Computed values

InS<sub>2</sub>Sc [No. 194] by rev-vdW-DF2 -> mean atomic volume 22.2 A^3/atom
AlCo<sub>3</sub>V<sub>2</sub> [No. 123] by PBEsol -> ΔE<sub>f</sub> -0.29 eV atom⁻¹
MnS2 [R-3m], +1.2% biaxial strain in the (0001) plane by r²SCAN+rVV10 -> highest spin moment of any atom 3.155 Bohr magnetons, strain energy per atom 2.810 meV per atom, mean in-plane stress (negative in compression) 1.782 GPa [observed: unstrained MnS2 (Pa-3): ordered moment 5 μB (for Mn, 4.2 K)]
Ga4AsPSb2 [I-4] by HSE12 -> electron effective mass 0.07 mₑ
Mg4Cu2SnGe [P-6m2] by HSE12 -> near-Fermi-level density of states (DOS, window half-width ≈ 0.2 eV) 0.259 states/eV per atom
α-SeSn by r²SCAN+rVV10 -> mean atomic volume 27.3 A^3/atom [observed: SeSn (Fm-3m): volume 27.27 Å³/atom (diffraction)]
Ge<sub>5</sub>Pb<sub>4</sub>Sn [No. 160] by LDA -> mean atomic volume 28.9 A^3/atom
CuInNi<sub>2</sub> [No. 123], on the lattice of Pd2CuIn by r²SCAN+rVV10 -> near-Fermi-level density of states (DOS, window half-width ≈ 0.2 eV) 0.423 states/eV per atom, mean magnitude of the group velocity on the Fermi surface 3.727 10⁵ m/s, highest spin moment of any atom 0.000 Bohr magnetons
B<sub>2</sub>BrClO<sub>6</sub>Sr<sub>4</sub> [No. 156] by r²SCAN+D3(BJ)-ATM -> lowest zone-centre optic mode frequency (negative when imaginary) 67.00 1/cm, mean high-frequency relative permittivity 2.902, long-wavelength index of refraction (isotropic average) 1.704, optical anisotropy Δn (n<sub>e</sub> − n<sub>o</sub>) -0.033
Cu<sub>4</sub>Te<sub>4</sub>Ti [No. 121], +1.5% uniaxial strain along [110] by r²SCAN -> mean atomic volume 23.9 A^3/atom
Mg4STe2Se [Pm] by HISS (remark: doubtful) -> harmonic average of the effective mass of holes over crystal directions 0.458 mₑ
Ba3Y [Cmmm] by HSE06 -> mean atomic volume 54.1 A^3/atom
Ag<sub>2</sub>CdSe<sub>3</sub>SiTe [No. 8] by PBEsol -> ΔE<sub>f</sub> -0.26 eV atom⁻¹
CaF<sub>6</sub>Ti [No. 225], +1% uniaxial strain along [110] by PBEsol -> mean atomic volume 17.4 A^3/atom [observed: unstrained CaF6Ti (R-3m): volume 16.99 Å³/atom (diffraction)]
CaSiAs2 [I-42d] by r²SCAN -> mean atomic volume 24.2 A^3/atom
Cd<sub>2</sub>I<sub>6</sub>Mn [No. 162] by r²SCAN -> magnetization M 0.56 μ_B/atom